Q: What does r2SCAN+rVV10 give for BaAuSn3 in I4mm, #107?
A: The D(E) averaged from about 0.2 eV below to about 0.2 eV above EF is 0.231 states/eV per atom.

Q: What does PBEsol give for Sn2Pb9Si in P3m1?
A: The single-crystal elastic constant C33 is 57.49 GPa, the single-crystal elastic constant C44 is 11.13 GPa, the Poisson's ratio (Voigt–Reuss–Hill average) is 0.345, the vL (polycrystal) is 2.511 km s⁻¹, the shear sound speed (polycrystalline) is 1.220 km s⁻¹ and the θD from the mean sound velocity is 121.2 K.

Task: estimate the PBEsol result for CaMg2Sb2 in C2/m, #12.
Answer: volume 27.9 Å³/atom
Experimentally, CaMg2Sb2 (P-3m1) has a volume of 28.51 Å³/atom (diffraction).

Task: estimate the r2SCAN result for PbB2GeO6 in R-3, #148.
Answer: E_form -2.11 eV atom⁻¹

Task: estimate the r2SCAN result for YVB4 in P6/mmm, #191.
Answer: E_form -0.72 eV atom⁻¹

Task: estimate the AM05 result for PtAu5 in Cmmm, #65.
Answer: D(E) averaged from about 0.2 eV below to about 0.2 eV above EF 0.327 states/eV per atom

Q: What does r2SCAN give for Ca2CuO3 (dicalcium cuprate) in Immm, #71 (-2% [100] uniaxial strain)?
A: The softest optical mode frequency at q = 0 (negative if unstable) is 164.1 1/cm.

Q: What does r2SCAN give for L10 FePt in P4/mmm (on the lattice of RuPt)?
A: The softest optical mode frequency at q = 0 (negative if unstable) is 140.7 1/cm.

Task: estimate the r2SCAN+D3(BJ)-ATM result for Cs3RbTe2 in P-4m2 (at 0.5 GPa).
Answer: static εr 5.5

Task: estimate the r2SCAN result for Rb2CaCd2O4 in C2/m, #12.
Answer: volume 18.8 Å³/atom

Q: What does PBEsol give for Pb5HgSe6 in C2/m, #12?
A: The softest optical mode frequency at q = 0 (negative if unstable) is 24.69 1/cm.

Task: estimate the PET-MAD-S 1.6+D3(BJ) (machine-learned potential) result for AsSCl in P3m1, #156.
Answer: volume 22.3 Å³/atom